Computed values

- Rb<sub>2</sub>LaBiS<sub>4</sub> in #10: PET-OMAD-S (machine-learned potential) cell volume per atom 28.9 Å³/atom
- ordered CaAuP<sub>0.5</sub>Sb<sub>0.5</sub> in #156: DFT-PBEsol DOS near E<sub>F</sub> (about ±0.2 eV) 0.136 states/eV per atom, Hill shear modulus 30.48 GPa, Young's modulus E in the Hill approximation 78.23 GPa, elastic tensor component C<sub>11</sub> 147.9 GPa, elastic tensor component C<sub>12</sub> 84.50 GPa, elastic tensor component C<sub>13</sub> 29.90 GPa
- Sr<sub>2</sub>PtAl in #160: BEEF-vdW (remark: without LO-TO splitting) highest Γ-point phonon frequency 283 cm^-1
- MgAuPdZn in #216: r2SCAN-L ΔE<sub>f</sub> -0.50 eV atom⁻¹
- L12 FePd<sub>3</sub>, pressure: 7.5 GPa: MS-PBEl total magnetic moment per atom 1.11 μB per atom [measured: FePd3 (Cu3Au type, Pm-3m) at ambient pressure: saturation moment per atom = 1 μB (approximate value)]
- SrAuCuSi<sub>2</sub> in #119: PET-OMAD-S (machine-learned potential) bulk modulus K 91 GPa
- 3R-tungsten(IV) sulfide: PET-MAD-S 1.6+D3(BJ) (machine-learned potential) cell volume per atom 17.9 Å³/atom [measured: volume = 17.74 Å³/atom (diffraction)]
- CsGeSbI<sub>6</sub> in #149: vdW-DF2 (remark: doubtful: it relaxed to a cell whose proportions differ from the given one's by over 8%) hole effective mass (harmonic mean over directions) 1.863 m_0
- VAu in #129, pressure: 8 GPa: r2SCAN+SOC DOS near E<sub>F</sub> (about ±0.2 eV) 0.592 states/eV per atom, highest spin moment of any atom 0.777 Bohr magnetons, highest atom-resolved orbital moment m<sub>L</sub> in absolute value 0.005 Bohr magnetons
- HfV3C4 in Pmm2: DFT-r2SCAN cell volume per atom 12.3 Å³/atom
- ordered Sr<sub>2</sub>SeBr<sub>0.5</sub>Cl<sub>1.5</sub> in #8, using the Sr<sub>4</sub>Te<sub>2</sub>BrCl<sub>3</sub> cell parameters: DFT-r2SCAN (remark: without LO-TO splitting) highest Γ-point phonon frequency 174 cm^-1
- ZrTa2W3 in P4/mmm: rev-vdW-DF2 cell volume per atom 17.4 Å³/atom
- Hf2ZrS5Se in Cm: r2SCAN+D3(BJ) cell volume per atom 23.0 Å³/atom
- 1T-HfS2 in P-3m1, at 1.5 GPa: B3LYP computed lowest direct band-gap energy E<sub>dir</sub> 3.102 eV
- ordered Mg<sub>0.5</sub>Hg<sub>0.25</sub>Zn<sub>0.25</sub>S in #115: optB88-vdW cell volume per atom 23.1 Å³/atom
- Pt5Au in P4/mmm, at 5 GPa: DFT-HSE06 computed VBM–CBM gap 0.00 eV